Computed values

crystal	symmetry	system	theory	remark	result	experiment
MoNb2O14S2	#148	-	r2SCAN+rVV10	-	cell volume per atom 12.8 Å3/atom	-
NaSbSe2	#166	-	r2SCAN+rVV10	-	E_f -0.73 eV atom⁻¹	-
(001) AlOSnTi5W surface	#31	-	DFT (PBEsol)	-	E_surf 2.54 J/m2	-
Li2CdSiS4	Pmn21	(010) surface	r2SCAN meta-GGA	-	valence band maximum below the vacuum level 6.15 eV	-
(11-20) CsRbSe2 surface	#189	-	band alignment in G0W0 (on r2SCAN's bands)	about 0.9 eV more on a face of like energy	ionization energy (G0W0) 4.33 eV; G0W0 electron affinity of the most stable surface 1.03 eV	-
(010) CuGe6Lu7NiZr surface	#2	-	RPBE	on (010)	dissociative adsorption barrier of gas-phase N2 (RPBE) 0.00 eV	-
Chevrel-phase MgMo3Se4	#2	-	r2SCAN meta-GGA	-	cell volume per atom 20.4 Å3/atom	-
CuGeO3	#12	-	r2SCAN+U+rVV10	-	incompressibility 90 GPa	CuGeO3 (Pmma): bulk modulus 40 GPa (energy-dispersive synchrotron X-ray diffraction)
HgO4Zn3	#31	H at an interstitial site (H_i)	r2SCAN, against HSE06's band edges	-	H⁺ interstitial formation energy at the valence band edge -1.11 eV	-
CdMg4O5	#12	-	G₀W₀@r2SCAN, before the exciton	-	calculated Eg (G0W0, no excitonic correction) 5.45 eV	-
VO2	P4/nmm	-	HSE06 hybrid DFT	-	cell volume per atom 15.1 Å3/atom	VO2 (P21/c): volume 9.84 Å³/atom (diffraction)
Al4As5Ga	#36	S on the As site (S_As)	the study of a defect in HSE06 (with r2SCAN+rVV10's lattice and size correction)	-	HSE06 acceptor ionisation energy of the defect, measured from the top of the valence band 2.04 eV	-
BaCu4La	#191	-	r2SCAN meta-GGA	-	incompressibility 54 GPa	-
Ba2IrNiO6	#139	-	r2SCAN+U	-	calculated lowest direct bandgap 0.43 eV	-
BiKNa2Te3	#198	-	r2SCAN meta-GGA	-	calculated lowest direct bandgap 1.84 eV	-
BiAl(AsO3)(BO3)	P21	-	r2SCAN meta-GGA	-	calculated lowest direct bandgap 4.03 eV	-
Sr2PdBON	P4/nmm	(110) surface	r2SCAN+rVV10	-	E_surf 0.89 J/m2	-
F6SiSn	#148	-	r2SCAN+rVV10	-	incompressibility 31 GPa	-
(001) B2OsV2 surface	#59	-	RPBE	on (001), next to Os	dissociative adsorption barrier of gas-phase N2 (RPBE) 0.02 eV; RPBE energy barrier for N2 dissociation from the molecularly adsorbed state 0.88 eV; ETS for N2 dissociation in RPBE 0.02 eV; RPBE dissociative adsorption energy of N2 (adjacent fragments) -0.96 eV	-
Bi2F15Sb2	#1	-	HSEsol	-	E_f -2.41 eV atom⁻¹	-
Na2Ba3H4SBr2	I4/mmm	-	HSEsol	-	cell volume per atom 22.9 Å3/atom	-
Ca3CdMgO5	#8	-	HSE06 hybrid DFT	-	HSE06 conduction-band complexity factor 1; me* (HSE06, lightest direction) 0.38 mₑ; largest principal electron effective mass (HSE06) 0.44 mₑ; minimum vertical separation between the two lowest conduction bands near the CBM (HSE06) 2.67 eV; assured electron complexity factor (HSE06) 1; assured conduction-band density of states effective mass at the HSE06 level 0.40 mₑ	-
Na9O7P	#87	-	r2SCAN meta-GGA	-	E_f -1.78 eV atom⁻¹	-
(11-20) Ru5Si surface	#189	-	r2SCAN meta-GGA	-	E_surf 2.37 J/m2	-